DFT results

Q: What does DFT (PBE) give for LuFe2Si3 (space group I4/mmm)?
A: The cell parameter a is 3.874 angstrom and the cell parameter along the c axis is 23.87 angstrom.

Task: estimate the SevenNet-0 (machine-learned potential) result for SnSi11 (space group C222) (-1.6% biaxial strain in the (001) plane).
Answer: mean atomic volume 16.2 Å³/atom

Task: estimate the DFT (PBE) result for rock-salt MgS (space group Fm3̄m, no. 225).
Answer: mean atomic volume 18.2 Å³/atom
In experiments on MgS (Fm-3m), the volume is 17.61 Å³/atom (diffraction).

Task: estimate the DFT (PBE) result for CoCu2 (space group Fm-3m) (remark: without LO-TO splitting).
Answer: top zone-centre optical mode 246 cm^-1

Task: estimate the DFT (PBEsol) result for AgLi₂P (space group P6₃/mmc, no. 194) (remark: doubtful: it includes the strain energy of another functional's geometry).
Answer: heat of formation -0.51 eV atom⁻¹

Task: estimate the DFT (PBEsol) result for PdCoGeSi (space group Pm).
Answer: heat of formation -0.52 eV atom⁻¹

Task: estimate the PET-OMat-S (machine-learned potential) result for Ruddlesden–Popper Ti₂Sr₃O₇ (space group I4/mmm, no. 139) (-2.4% uniaxial strain along [110]).
Answer: strain energy 5.364 meV per atom and uniaxial stress σ (positive in tension) -5.451 GPa

Q: What does PET-OMat-S (machine-learned potential) give for NiNb2O6 (space group P-1)?
A: The softest optical mode frequency at q = 0 (negative if unstable) is 88.65 cm^-1.

Task: estimate the PET-OMAD-S+D3(BJ) (machine-learned potential) result for In₄PAs₃ (space group Cmm2, no. 35) (+3.6% biaxial strain in the (100) plane).
Answer: mean atomic volume 27.9 Å³/atom

Q: What does GW (G₀W₀@PBEsol) give for 4H-SiC (space group P63mc)?
A: The computed energy gap is 3.06 eV.
When it is measured, the band gap is 3.1 eV (4H, 298 K).

Q: What does DFT (PBE) give for Ni3Cu3Sn2 (space group Pm) (-3% uniaxial strain along [001])?
A: The mean atomic volume is 13.6 Å³/atom.

Task: estimate the GFN1-xTB (tight binding) result for NiCo₃Si₈ (space group Cmmm, no. 65) (+1.5% uniaxial strain along [100]).
Answer: mean atomic volume 13.9 Å³/atom

Task: estimate the Stillinger-Weber (force field) result for an ultrathin sheet of Mo₂S₃Se (+0.75% uniaxial strain along a shortest lattice vector).
Answer: strain energy 0.486 meV per atom and 2D uniaxial stress σ (positive in tension) 0.710 N/m

Q: What does MACE-MPA-0 (machine-learned potential) give for PdPtSbBi (space group P3m1)?
A: The heat of formation is -0.39 eV atom⁻¹.

Q: What does MACE-MPA-0 (machine-learned potential) give for Fe₂Mo₂N (space group P4/mmm, no. 123)?
A: The heat of formation is -0.02 eV atom⁻¹.

Q: What does DFT (PBEsol) give for ZnMgO₂ (space group C2, no. 5) (+1.5% uniaxial strain along [010])?
A: The cell parameter a is 4.545 angstrom, the b-axis lattice constant is 13.81 angstrom, the cell parameter along the c axis is 4.545 angstrom, the calculated density is 4.251 g/cm³, the average nearest-neighbor distance ⟨dNN⟩ is 1.971 angstrom and the distance from magnesium to the closest atom in its first coordination shell is 1.966 angstrom.

Task: estimate the DFT (PBEsol) result for CuNiCo (space group I4mm, no. 107) (+2% biaxial strain in the (100) plane, other dimensions held).
Answer: density of states within about 0.2 eV of the Fermi energy 0.913 states/eV per atom, average vF 3.104 10⁵ m/s, spin polarization near EF -65.49 %, maximum spin magnetic moment on a single atom 1.672 μ_B and avg. in-plane stress (+ = tension) 8.658 GPa

Task: estimate the PET-OMat-S (machine-learned potential) result for LiPt (space group Pm3̄m, no. 221).
Answer: mean atomic volume 12.8 Å³/atom
Measurements on LiPt (P-6m2) find a volume of 13.62 Å³/atom (diffraction).

Q: What does DFT (r2SCAN) give for CsLaZr2O6 (space group Amm2) (-2% uniaxial strain along [010])?
A: The hole effective mass (harmonic mean over directions) is 1.390 m0, the strain energy is 4.246 meV per atom and the uniaxial stress σ (positive in tension) is -4.654 GPa.

Task: estimate the MACE-MPA-0+D3(BJ) (machine-learned potential) result for alpha-AlPO₄.
Answer: mean atomic volume 12.9 Å³/atom
Measurements on it find a volume of 12.86 Å³/atom (diffraction).

Task: estimate the DFT (r2SCAN) result for CrScSr₂O₅ (space group Ima2, no. 46).
Answer: magnetization M 0.33 μB per atom

Task: estimate the rev-vdW-DF2 result for 1T-TiTe₂ (-1.6% biaxial strain in the (0001) plane) (remark: without LO-TO splitting).
Answer: top zone-centre optical mode 275 cm^-1

Task: estimate the optB88-vdW result for AuAgK₄P₂ (space group Cm, no. 8) (remark: doubtful: it includes the strain energy of another functional's geometry).
Answer: relative energy taking the C2/m atomic ordering with 100% unlike-species pairs as zero 0.371 meV per atom

Q: What does DFT (PBE) give for NbTaO₄ (space group P2₁/c, no. 14)?
A: The heat of formation is -2.58 eV atom⁻¹.